First-principles data

Within PBE+D3, InTe (space group C2/m) (remark: doubtful: it relaxed to a cell whose proportions differ from the given one's by over 8%) is found to have a volume of 33 Å3/atom. Experiment gives InTe (Fm-3m) a volume of 29.22 Å³/atom (diffraction).